Computed values

| crystal | symmetry | system | functional | V/N [Å³/atom] | observed |
|---|---|---|---|---|---|
| Mo2W2Ta | Cm | - | DFT-PBE | 16.3 | - |
| L12-ordered PdFe3 | - | - | EAM (force field) | 12.7 | volume = 13.91 Å³/atom (diffraction) |
| AlInN2 | Cm | +1.5% uniaxial strain parallel to [100] | MACE-MPA-0+D3(BJ) (machine-learned potential) | 12.9 | - |
| Ti2HfSr3O9 | P4/mmm | under 12 GPa | DFT-r2SCAN | 11.9 | - |
| Ca4NSbBr2 | I-4m2 | - | PET-OMAD-S (machine-learned potential) | 25.7 | - |
| BAlSb2 | R3m | +0.5% biaxial strain in the (0001) plane | MACE-MPA-0 (machine-learned potential) | 24.0 | - |
| TlAsGe2N4 | I-4 | at 4 GPa | DFT-PBEsol | 13.3 | - |
| NiMgKO6I | P312 | biaxial ε_∥ = +2.4%, (0001) plane | DFT-PBEsol | 15.7 | - |
| Co | Im-3m | - | SevenNet-l3i5 (machine-learned potential) | 11.0 | Co (Fm-3m): volume = 11.13 Å³/atom (diffraction) |
| cubic RuBaO3 | - | - | MACE-MPA-0 (machine-learned potential) | 13.4 | RuBaO3 (R-3m): volume = 13.78 Å³/atom (diffraction) |
| SnSi2GeO8 | P-4m2 | - | PBE+U | 21.1 | - |
| CaMn2PAs | P3m1 | - | r2SCAN+rVV10 | 20.3 | - |
| Ru | Fm-3m | - | GFN1-xTB (tight binding) | 14.0 | Ru (P63/mmc): volume = 13.57 Å³/atom (diffraction) |
| NbLi3S4 | P-43m | - | DFT-r2SCAN | 27.7 | - |
| ZrCuPb2 | P4/nmm | - | DFT-PBEsol | 21.1 | - |
| NbVO5 | Cc | +3% uniaxial strain along [001] | PET-OMat-S (machine-learned potential) | 12.0 | - |